Compound & Space group & System & Functional & Remark & Result & lab value \\
\hline
Ba2SrY2Cu2PtO10 & C2/m & - & r2SCAN+U+rVV10 & - & bulk modulus K 121 GPa & - \\
pyrite-type NiAs2 & Pa-3 & - & r²SCAN & - & ρ_calc 7.29 g/cc; decomposition energy ΔEd (compound minus competing phases) 18 meV atom⁻¹; cohesive energy Ec 3.73 eV/atom; DOS at the Fermi level 0.22 per eV per atom & density = 7.24 g/cm³ (pyrite, 298 K) \\
NdCo12B6 & R-3m & - & r²SCAN & 4f moments left out & magnetization M 0.51 μB per atom & saturation moment per atom = 0.463 μB (SrNi12B6 type, 4.2 K) \\
ZrTe & P-6m2 & - & r²SCAN & - & volume 24.4 Å3/atom & volume = 23.68 Å³/atom (diffraction) \\
rock-salt MgS & Fm-3m & (100) surface & r2SCAN+rVV10 & - & ionization potential (IP) 5.72 eV & - \\
Y3Co4 & Immm & - & r²SCAN & - & ρ_calc 6.16 g/cc; decomposition energy ΔEd (compound minus competing phases) 22 meV atom⁻¹; cohesive energy Ec 4.57 eV/atom; DOS at the Fermi level 0.23 per eV per atom & - \\
Co10RuB3 & Fm-3m & - & r²SCAN & - & volume 9.9 Å3/atom & - \\
Sr3Sb2O6 & P-1 & - & r²SCAN & - & formation energy from the elements -2.42 eV/atom & - \\
Ba2TeCl2 & Pnma & - & r²SCAN & - & magnetization M 0.00 μB per atom & - \\
Sr6Mg7H26 & C2/m & - & derived from the RPA on formation and cohesion (on r2SCAN's orbitals) & - & RPA formation energy per H atom -0.696 eV & - \\
AgAlO2 & P63/mmc & - & AFQMC on cohesion (with the RPA's size correction) & - & cohesive energy from auxiliary-field quantum Monte Carlo 5.15 eV/atom; ratio of the correlation contribution to the total cohesive energy 38.3 % & - \\
Ca4H6O & P63mc & - & HSE06 & - & magnetization M 0.00 μB per atom & - \\
CdAl4As4S & I-4 & - & r²SCAN & - & ρ_calc 3.96 g/cc; cohesive energy Ec 3.60 eV/atom & - \\
Sr3Fe2O5Br2 & I4/mmm & - & HSE06+D3 & - & largest local moment 3.79 Bohr magnetons; saturation magnetization 0.00 T; lowest energy among non-FM spin configurations, referenced to FM -283 meV per magnetic atom & ordered moment = 4.07 μB (for Fe, 2 K, neutron powder diffraction) \\
TiIrZn & Pnma & - & r²SCAN & - & magnetization M 0.00 μB per atom & - \\
ZnMnTi2O6 & R3 & - & HSE06 & - & volume 10.6 Å3/atom & - \\
LaNiAl6 & P4/mmm & - & r²SCAN & - & volume 18.6 Å3/atom & - \\
orthorhombic NaClO4 & - & - & r²SCAN & - & magnetization M 0.00 μB per atom & - \\
α-Rh2As & - & - & r²SCAN & - & magnetization M 0.00 μB per atom & - \\
V4Mn3Os & Pmmm & - & OFR2 & - & volume 12.1 Å3/atom & - \\
Hf2CoCuGe2 & Pmc2_1 & - & r²SCAN & - & formation energy from the elements -0.57 eV/atom & - \\
wurtz-stannite Cu2MgSiS4 & - & - & r2SCAN+rVV10 & - & ρ_calc 3.47 g/cc; cohesive energy Ec 4.24 eV/atom & density = 3.392 g/cm³ (orthorhombic, from X-ray cell) \\
zinc-blende AlP & F-43m & - & derived from diffusion Monte Carlo on cohesion (with LDA's fixed nodes) and from the RPA on formation and cohesion (on r2SCAN's orbitals) & - & RPA underbinding in the cohesive energy 0.10 eV/atom & - \\
D022 TaAl3 & - & - & PBEsol+DMFT at 600 K with a fixed double counting, paramagnetic & - & Eg (DMFT, paramagnetic) 0.0 eV; m*/m_DFT from DMFT 1.06; linear specific-heat coefficient γ (DMFT, per f.u.) 1.9 mJ/(mol K²); largest instantaneous local magnetic moment along one axis from DMFT 1.68 Bohr magnetons; largest dynamically screened local magnetic moment along a single axis in the paramagnetic phase (DMFT) 0.00 Bohr magnetons & band gap = 0 eV (metallic, no gap) \\
ZnAl2O4 spinel (311) & - & - & r²SCAN & may be polar & surface energy 1.96 J m-2 & - \\
Ti5Ni3 & R-3m & - & r2SCAN+rVV10 & - & modulus of rigidity (G) 40 GPa; elastic modulus 112 GPa & - \\
La3Sb2S & P-3m1 & - & r²SCAN & - & modulus of rigidity (G) 36 GPa; elastic modulus 90 GPa & - \\
K4Mg3H10 & I4/mmm & - & r²SCAN & - & ΔE for H2 release 1.13 eV per molecule; mass of H2 liberated in step 1 per unit mass of starting material 0.36 % & - \\
BaSi7P10 & P1 & - & AFQMC on cohesion (against r2SCAN) & - & auxiliary-field quantum Monte Carlo correction to the cohesive energy 0.12 eV/atom & - \\
LaCd3(CN2)2F5 & Cm & - & HSE06 & - & magnetization M 0.00 μB per atom & - \\
Heusler Co2MnGa & Fm-3m & j: 0.38, double counting: fixed, bands: pbesol, kelvin: 600 & PBEsol+DMFT at 600 K with J = 0.38 eV and a fixed double counting & - & magnetic-ion contribution to the states at the poorer edge of the DMFT gap (0 if there is no gap or a wide band sets it) 0.00 % & - \\
ScNi3Si2 (11-3) & C2/m & - & r²SCAN & - & surface energy 1.80 J m-2 & - \\